Computed values

DFT (PBEsol) gives MnCr2CoB2 (Cm) a ⟨d⟩ from the Cr site to its 15 NNs of 2.463 Å. DFT (PBEsol) predicts that trigonal AsGa3P2 (P3m1) (+1.5% uniaxial strain along [0001]) has a strain-induced change in total energy of 2.106 meV/atom and a uniaxial stress σ (positive in tension) of 2.155 GPa. DFT (PBEsol) gives hexagonal Fe6Ge6Hf (P6/mmm) (spins alternating (0001) planes) a theoretical electronic band gap of 0.00 eV. DFT (PBE) gives cubic copper peroxide (Fd-3m) (+2% biaxial strain in the (001) plane) a theoretical electronic band gap of 0.00 eV. DFT (PBEsol) predicts that hexagonal GePt2 (P6_3/mmc) (at 6 GPa) has a cell parameter a of 4.199 Å, a cell length c of 5.804 Å, a ρ_calc of 17.34 g/cm^3, a mean nearest-neighbor separation of 2.558 Å, a minimum distance from Ge to its nearest neighbors of 2.425 Å and a maximum first-shell bond length around germanium of 2.425 Å. DFT (PBE) predicts that Ca2HfRuO6 (P4/mmm) has an E_form of -2.47 eV atom⁻¹. MACE-MPA-0 (machine-learned potential) predicts that pyrite FeS2 (Pa-3) has a volume of 13.3 Å³ per atom. Measurements on it find a volume of 13.24 Å³/atom (diffraction). BLYP gives Si7C3 (R3m) a Debye temperature (elastic) of 707.6 K. r2SCAN meta-GGA predicts that cubic Fe4TiY (F-43m) (on the lattice of YHfFe4) (remark: doubtful) has a density of electronic states g(E) within roughly 0.2 eV on either side of the Fermi level of 0.367 states/eV per atom, a near-E_F spin polarization of -28.71 % and a maximum spin magnetic moment on a single atom of 2.467 Bohr magnetons. DFT (PBEsol) gives trigonal CuS2Zn (P3m1) a cell parameter a of 3.668 Å, a cell length c of 6.172 Å, a ρ_calc of 4.457 g/cm^3, a mean nearest-neighbor separation of 2.259 Å, a minimum distance from Zn to its nearest neighbors of 2.289 Å and a maximum first-shell bond length around zinc of 2.307 Å. DFT (PBE) gives MnFeB8 (P2/m) (+1.5% shear strain between [100] and [010]) a density of electronic states g(E) within roughly 0.2 eV on either side of the Fermi level of 0.191 states/eV per atom, a near-E_F spin polarization of -12.06 %, a maximum spin magnetic moment on a single atom of 0.504 Bohr magnetons, a strain-induced change in total energy of 1.066 meV/atom and a τ of 3.142 GPa. GW (G0W0 from PBE) gives tetragonal PbTiO3 (P4mm) a theoretical minimum direct band gap of 4.434 eV.